DFT results

Compound & Symmetry & Case & Theory & Result & experiment \\
\hline
4H-SiC & P63mc & +3% biaxial strain in the (0001) plane & GGA-PBE & a 3.187 Å; unit-cell parameter c 10.07 Å; D_calc 3.006 g/cm3; average nearest-neighbor distance 1.907 Å; minimum distance from C to its nearest neighbors 1.903 Å; largest C–ligand distance in the first coordination shell 1.941 Å & unstrained SiC (4H, P63mc): a = 3.081, c = 10.085 Å, density 3.22 g/cm³ (298 K, from lattice parameters) \\
cotunnite-type barium bromide & - & - & GGA-PBE & mean atomic volume 35.4 Å³/atom & volume 33.90 Å³/atom (diffraction) \\